Simulation summary

trigonal ordered CuCl0.75Br0.25 [P3m1, #156], ε_[1-100] = +1.2%, uniaxial / GGA-PBEsol / volume: 19.3 Å³ per atom
hexagonal InBP2 [P-6m2, #187] / LDA / volume: 21.8 Å³ per atom
rhombohedral ordered Hf0.4Zr0.6O2 [R-3m, #166] / SevenNet-0+D3(BJ) (machine-learned potential) / volume: 11.0 Å³ per atom
rhombohedral Nb8C5 [R-3m, #166] / r²SCAN / volume: 13.3 Å³ per atom
monoclinic As2TaNbO8 [Pm, #6] / GGA-PBEsol / volume: 12.7 Å³ per atom
cubic thallium lead iodide [Pm-3m, #221] / rVV10 / volume: 49.7 Å³ per atom; vs observed: TlPbI3 (Cmcm): volume = 40.81 Å³/atom (diffraction)
orthorhombic HfZr2TiN4 [Pmm2, #25], ε_[100] = -1%, uniaxial / GGA-PBE / volume: 11.4 Å³ per atom
cubic Eu5Re3Zn2 [I2_13, #199] / PBE+U / volume: 25.8 Å³ per atom
AuCu3Sn4 [C2/m], -2.25% biaxial strain in the (001) plane / GGA-PBEsol / volume: 18.8 Å³ per atom
monoclinic MnSnAs2O8 [C2/c, #15] / PBE+U / volume: 14.3 Å³ per atom
cubic Li2Y [Fd-3m, #227] / GGA-PBEsol / volume: 23.1 Å³ per atom
orthorhombic Ba3SrSn2O8 [Amm2, #38] / GGA-PBEsol / volume: 15.9 Å³ per atom
WCrO6 [I4/mmm], at 7.5 GPa / GGA-PBEsol (remark: doubtful) / volume: 12.2 Å³ per atom
hexagonal tantalum digermanide [P6_222, #180], ε_[0001] = -1.5%, uniaxial / GGA-PBEsol / volume: 15.7 Å³ per atom; vs observed: unstrained TaGe2 (P6222): volume = 15.79 Å³/atom (diffraction)
CdAlGaTe4 [I-4] / GGA-PBEsol / volume: 31.6 Å³ per atom
orthorhombic ordered PtGe0.5Si0.5 [Pmc2_1, #26] / GGA-PBE / volume: 16.3 Å³ per atom